CsKSnCl6 in F-43m, (110) surface, 7.4 Å film / PBE0@PBE / calculated Eg (direct): 4.879 eV
GeSiO₄ (001) in P4̄2₁m, 11.1 Å thick layer / DFT (PBE) / calculated Eg (direct): 1.010 eV
Janus SnSSe in P3m1, sheet, 5 layers / HSE06@PBE / calculated Eg (direct): 1.296 eV
WO2Br2 in Pmma, sheet, 1 layer / HSE06@PBE / calculated Eg (direct): 2.009 eV
InAlO3 in P63/mmc, (10-10) surface, 5.6 Å film / PBE0@PBE / calculated Eg (direct): 3.877 eV
GeSb₂S₂Te₂ in R3m, two-dimensional structure, 1-layer / rev-vdW-DF2 / calculated Eg (direct): 0.964 eV
MgSnO₃, (0001)-cut slab, thickness of about 10 Å, with substitution of the outermost Mg by Cd / DFT (PBE) / calculated Eg (direct): 2.097 eV
HfSiO₄ (010) in Cmmm, 16.4 Å thick layer / DFT (r2SCAN) / calculated Eg (direct): 2.010 eV
Cd₂SSe in P3m1 / hybrid DFT (HSE06) / calculated Eg (direct): 1.784 eV
rock-salt RbBr in Fm-3m, (001) surface, 10.2 Å film / DFT-LDA / calculated Eg (direct): 4.524 eV; vs measured: bulk RbBr (Fm-3m): band gap = 7.2 eV
Zn₂PBr in R3m, two-dimensional structure, 1-layer / BLYP+D3 / calculated Eg (direct): 0.542 eV
Ga₂AlAs₂Sb (100) in I4̄m2, 8.4 Å thick layer / PBE+D3(BJ) / calculated Eg (direct): 0.801 eV
alpha-HgI2 in P42/nmc, sheet, 2 layers / GLLB-SC / calculated Eg (direct): 2.648 eV; vs measured: bulk HgI2 (tetragonal, P42/nmc): band gap = 2.13 eV (298 K)
Ga2AlAs3 in P3m1, (11-20) surface, 6.1 Å film / HSE06@PBE / calculated Eg (direct): 1.277 eV
rhombohedral BiI₃ in R3̄, two-dimensional structure, 4-layer slab / r2SCAN+rVV10 / calculated Eg (direct): 2.718 eV; vs measured: bulk BiI3 (R-3): smallest direct gap = 1.96 eV (single crystal, spectroscopic ellipsometry)
Ga₂PAs (100) in C2/m, 13.1 Å thick layer / GLLB-SC / calculated Eg (direct): 0.520 eV; vs measured: GaP0.5As0.5 (alloy, F-43m): smallest direct gap = 2.04 eV (polycrystal, 1e+17 carriers per cm³, 300 K, electroreflectance)